DFT results

Compound; measured; Method; Cell volume per atom [A^3/atom]
cubic CsSnCl₃; volume = 33.35 Å³/atom (diffraction); vdW-DF3-opt2; 33.9